Simulation summary

Compound  Space group  System  Theory  Volume [Å^3/atom]  experiment
monoclinic copper germanium sulfide  -  -  CHGNet 0.3.0 (machine-learned potential)  19  -
LiIrGa₂  Fm-3m  -  r2SCAN meta-GGA  14  volume 13.53 Å³/atom (diffraction)
LaAlTa₂Se₈  C2  -  GGA-PBE  27  -
K₄AgAuP₂  C2/m  C2/m configuration, 100% heteroatomic pairs  GGA-PBEsol  27  -